* luzonite-type Ga0.75In0.25P [P-43m, No. 215], cobalt substitutional on gallium, 1 out of 12: DFT (PBEsol) (remark: doubtful) substitutional energy 1.65 eV
* ZnSnN2 [P-6m2, No. 187]: DFT (PBEsol) (remark: doubtful) mean density of states in a window of roughly ±0.2 eV centred on EF 0.107 states/eV per atom
* ordered W0.5Mo0.5Si2 [P21/m, No. 11], (010) face, t_film = 9.0 Å: DFT (PBEsol) mean density of states in a window of roughly ±0.2 eV centred on EF 0.465 states/eV per atom
* TlSe-type TlInTe2: DFT (PBEsol) average volume per atom 31.5 A^3/atom [expt.: volume = 32.38 Å³/atom (diffraction)]
* spinel CdCr2S4 [Fd-3m], Co substituting for Cr, 25% Co: LAK total magnetic moment per cell 9 μ_B, maximum atom-resolved spin moment 3.003 μ_B
* δ-WN [P-6m2, No. 187], (11-20) face, t_film = 4.3 Å: DFT (PBE) work function Φ 4.39 eV [expt.: WN (phase not stated): work function = 5 eV]
* Y4Ta2Nb2O15N [P1, No. 1]: r2SCAN meta-GGA calculated largest eigenvalue gap in the neighborhood of the Fermi level 2.169 eV, calculated E_gap (HOMO-LUMO) 1.267 eV
* GeSi7 [R3], Ga substituting for Ge, 1 in 4: DFT (PBEsol) substitutional energy 0.18 eV
* KLiNb2Se4 [P-3m1], (11-20) surface, 7.0 Å film: DFT (PBEsol) average nearest-neighbor distance 2.607 Å, film thickness (nucleus to nucleus) 6.782 Å, shortest interatomic contact 2.494 Å
* CuGaAsBr [R3m, No. 160], (11-20) face, t_film = 6.1 Å: DFT (PBE) ionization energy 5.29 eV
* Hf4CN3 [R-3m, No. 166], neutral vacant nitrogen site (site 2 of 2), 32-atom simulation cell: DFT (PBEsol) average nearest-neighbor outward relaxation at the defect site 0.042 Å, largest displacement magnitude among host-lattice atoms 0.043 Å
* Pt3Se4Te2 [C2/m, No. 12], (010) face, t_film = 7.7 Å: DFT (PBE) mean density of states in a window of roughly ±0.2 eV centred on EF 0.505 states/eV per atom
* PdMg3 [Pm-3m], (111) surface, 9.6 Å film: DFT-LDA (remark: doubtful: it includes the strain energy of another functional's geometry) surface energy σ 1.04 J m-2
* Be3Mn [Pm-3m, No. 221], (111) face, t_film = 9.3 Å: DFT (PBEsol) average nearest-neighbor distance 2.196 Å, film thickness (nucleus to nucleus) 7.576 Å, shortest interatomic contact 2.115 Å
* BiSbTe3 [R3m, No. 160], two-dimensional crystal, number of layers: 1: PBE+D3(BJ) average nearest-neighbor distance 3.051 Å, vertical height h between the lowest and highest atoms 7.503 Å, lattice parameter a 4.292 Å
* CuAl5 [P-3m1], neutral Cu vacancy, 48-atom cell, Al-rich: PET-OMAD-S (machine-learned potential) defect formation enthalpy ΔHf 0.65 eV
* C15b Laves phase MgCu4Sn, neutral hydrogen interstitial, 24-atom simulation cell: r2SCAN meta-GGA mean density of states in a window of roughly ±0.4 eV centred on EF 0.141 states/eV per atom
* GeC [P3m1, No. 156], neutral vacant germanium site (site 3 of 5), 30-atom simulation cell: DFT (PBEsol) (remark: doubtful: the moment doesn't fit the electron count, so bands are partly filled on this k-mesh) total magnetic moment per cell 1.512 μ_B, maximum atom-resolved spin moment 0.352 μ_B
* rhombohedral perovskite KNbO3, tantalum substitutional on niobium, 1 out of 7: r2SCAN meta-GGA lattice parameter a 5.676 Å, unit-cell edge length c 6.975 Å, avg. dopant–NN distance (3 neighbors) 1.917 Å, relative change in volume per atom -0.295 %
* MgSiN2 [R3m, No. 160], (11-20) face, t_film = 6.2 Å: PBE+D3(BJ) CBM depth below vacuum 3.28 eV
* YSc3Pt4Bi4 [P-43m, No. 215]: DFT-LDA average volume per atom 22.4 A^3/atom
* hexagonal Pt2Si, (10-10) face, t_film = 11.2 Å: DFT-LDA work function Φ 5.22 eV [expt.: Pt2Si (I4/mmm): work function = 5.6 eV (approximate mid-value of reported values)]
* WSTe [R3m, No. 160], two-dimensional crystal, number of layers: 1: optB88-vdW (remark: doubtful) CBM depth below vacuum 3.28 eV
* Li4MnFe3As4O16 [Pm, No. 6]: r2SCAN meta-GGA (remark: not the ground state) calculated band gap Eg 0.72 eV